DFT results

crystal & symmetry & theory & calculated smallest direct gap [eV] & experiment \\
\hline
Zn₂MgO₃ & P3m1 & rSCAN & 1.785 & Zn2MgO3 (alloy, P63mc): band gap = 3.99 eV (film, optical transmission) \\